Simulation summary

orthorhombic caesium lead iodide (CsPbI3) (space group Cmcm), under biaxial strain of +1.6% in the (001) plane, other dimensions fixed | PET-OMAD-S (machine-learned potential) | energy relative to the unstrained cell: 1.734 meV/atom | mean in-plane stress, positive in tension: 0.377 GPa
orthorhombic Sn3BaS4 (space group Cmmm) | GGA-PBEsol | shear modulus (Hill average): 25.99 GPa | Young's modulus (Hill average): 67.70 GPa | Poisson's ratio (Hill average): 0.302 | longitudinal speed of sound in a polycrystal: 4.285 km/s | transverse speed of sound in a polycrystal: 2.281 km/s | elastic Debye temperature: 256.7 K
orthorhombic AuMnZr6 (space group Cmmm) | MACE-MPA-0 (machine-learned potential) | volume: 20.9 Å³/atom
hexagonal LaSi4C4 (space group P-6m2) | WC | density of states within about 0.2 eV of the Fermi level: 0.357 states/eV per atom
KMnOSe (space group P4/nmm) | BEEF-vdW (remark: not the ground state) | formation energy: -0.77 eV/atom
triclinic C10H22MgN4O16P4 (space group P-1) | HSE06+D3(BJ) | calculated smallest direct gap: 5.727 eV | hole mass (harmonic mean over directions): 6.514 m_e
scheelite-type YVO4 (space group I41/a), at 3 GPa | HSE | volume: 11.5 Å³/atom [experiment: YVO4 (I41/amd) at ambient pressure: volume = 13.28 Å³/atom (diffraction)]
double perovskite barium zinc tungstate | SevenNet-l3i5 (machine-learned potential) | volume: 14.1 Å³/atom [experiment: volume = 13.37 Å³/atom (diffraction)]